Simulation summary

PBEsol run on Pt4Ni2Ge3 (#38), -0.5% uniaxial strain along [001] finished: lattice constant a = 3.276 Å, lattice constant b = 11.74 Å, lattice constant c = 6.685 Å, density = 14.41 g/cm³, mean distance to the nearest neighbour = 2.448 Å, shortest distance from Ge to its first shell of neighbours = 2.374 Å
PBE+D3(BJ) run on ScNbS4 (#10), +2.25% biaxial strain in the (100) plane finished: lattice constant a = 5.504 Å, lattice constant b = 3.566 Å, lattice constant c = 6.277 Å, density = 3.587 g/cm³, mean distance to the nearest neighbour = 2.470 Å, shortest distance from Sc to its first shell of neighbours = 2.545 Å
PBE run on Al2NP (#160), -0.75% biaxial strain in the (0001) plane finished: lattice constant a = 3.455 Å, lattice constant c = 17.53 Å, density = 2.719 g/cm³, mean distance to the nearest neighbour = 2.035 Å, shortest distance from N to its first shell of neighbours = 1.911 Å, longest distance from N to its first shell of neighbours = 2.064 Å
PBE run on Ca2Ni3Ge2 (#51) finished: lattice constant a = 9.024 Å, lattice constant b = 4.006 Å, lattice constant c = 7.017 Å [experimental value: a = 9.097, b = 4.014, c = 7.019 Å (X-ray diffraction, on the paper's own axes)]
PBE run on HfZr2Nb2O10 (#166), -1% biaxial strain in the (0001) plane finished: lattice constant a = 3.541 Å, lattice constant c = 44.57 Å, density = 7.275 g/cm³, mean distance to the nearest neighbour = 2.176 Å, shortest distance from O to its first shell of neighbours = 2.164 Å, longest distance from O to its first shell of neighbours = 2.517 Å
PBE run on CoNiAl2 (#63) finished: lattice constant a = 5.692 Å, lattice constant b = 8.178 Å, lattice constant c = 4.087 Å, density = 5.991 g/cm³, mean distance to the nearest neighbour = 2.468 Å, shortest distance from Al to its first shell of neighbours = 2.466 Å
PBEsol run on TaVS5 (#107), at 4 GPa finished: lattice constant a = 6.245 Å, lattice constant c = 10.29 Å, density = 3.246 g/cm³, mean distance to the nearest neighbour = 2.165 Å, mean distance from the S site to its 2 nearest neighbours = 2.228 Å
PBEsol run on CuAu-I ordered InGaAs2, +2% uniaxial strain along [110] finished: lattice constant a = 4.173 Å, lattice constant c = 5.863 Å, density = 5.440 g/cm³, mean distance to the nearest neighbour = 2.518 Å, shortest distance from Ga to its first shell of neighbours = 2.485 Å, longest distance from Ga to its first shell of neighbours = 2.485 Å
PBE run on GeBi2S2Te2 (#119), at 4 GPa finished: lattice constant a = 5.873 Å, lattice constant c = 10.79 Å, density = 7.224 g/cm³, mean distance to the nearest neighbour = 2.786 Å, shortest distance from Bi to its first shell of neighbours = 2.786 Å, longest distance from Bi to its first shell of neighbours = 3.154 Å
PBEsol run on A15 Cr3Si finished: lattice constant a = 4.464 Å, density = 6.871 g/cm³, mean distance to the nearest neighbour = 2.298 Å [experimental value: a = 4.56 Å (cubic), density = 6.4 g/cm³]
rev-vdW-DF2 run on Nb3MoSe8 (#25), +3% biaxial strain in the (010) plane finished: lattice constant a = 3.519 Å, lattice constant b = 12.60 Å, lattice constant c = 6.100 Å, density = 6.177 g/cm³, mean distance to the nearest neighbour = 2.601 Å, shortest distance from Mo to its first shell of neighbours = 2.574 Å
PBE run on ZnV2O6 (C2/m), +1.6% biaxial strain in the (100) plane (remark: doubtful: this method may have relaxed the cell to another structure than the given one) finished: lattice constant a = 9.763 Å, lattice constant b = 3.626 Å, lattice constant c = 7.080 Å, density = 3.535 g/cm³, mean distance to the nearest neighbour = 1.753 Å, shortest distance from V to its first shell of neighbours = 1.661 Å [experimental value: unstrained ZnV2O6 (C2): density = 4350 kg/m³]